DFT results

formula  space group  case  method  result  experiment
Sc2ZrN3  Immm  compare: elements  DFT-PBEsol  GGA-PBEsol atomic volume 11.33 Å3/atom; E_f (PBEsol) -2.077 eV/atom  -
GaNiY₂  P2₁/m  compare: elements  DFT-PBEsol  GGA-PBEsol atomic volume 21.04 Å3/atom; E_f (PBEsol) -0.526 eV/atom  -
LaSn2  Cmmm  compare: mixture  DFT-PBEsol  GGA-PBEsol atomic volume 27.89 Å3/atom; E_f (PBEsol) -0.717 eV/atom  -
scheelite-type GeHfO₄  -  compare: mixture  DFT-PBEsol  GGA-PBEsol atomic volume 10.29 Å3/atom; E_f (PBEsol) -2.665 eV/atom  volume = 10.34 Å³/atom (diffraction)
Mg₆Rh  Cmcm  compare: elements  DFT-PBEsol  GGA-PBEsol atomic volume 20.17 Å3/atom; E_f (PBEsol) -0.176 eV/atom  -
GeLaMgSi  I4₁/amd  compare: mixture  DFT-PBEsol  GGA-PBEsol atomic volume 21.45 Å3/atom; E_f (PBEsol) -0.668 eV/atom  -
Cu2InO4  I41/a  compare: mixture  DFT-PBEsol  GGA-PBEsol atomic volume 10.26 Å3/atom; E_f (PBEsol) -0.953 eV/atom; largest magnetic moment on any atom in GGA-PBEsol 0.20 μ_B  -
Au₂BaZn₃  C2/m  compare: structure  DFT-PBEsol  GGA-PBEsol atomic volume 21.15 Å3/atom; E_f (PBEsol) -0.392 eV/atom  -
Ti2AsTe2  R-3m  compare: mixture  DFT-PBEsol  GGA-PBEsol atomic volume 21.94 Å3/atom; E_f (PBEsol) -0.831 eV/atom  -
μ-Co₆Ta₇  -  compare: mixture  DFT-PBEsol  GGA-PBEsol atomic volume 13.85 Å3/atom; E_f (PBEsol) -0.289 eV/atom; largest magnetic moment on any atom in GGA-PBEsol 0.00 μ_B  -
calcite BLuO₃  R3̄c  compare: structure  DFT-PBEsol  GGA-PBEsol atomic volume 11.19 Å3/atom; E_f (PBEsol) -3.116 eV/atom  volume = 11.31 Å³/atom (diffraction)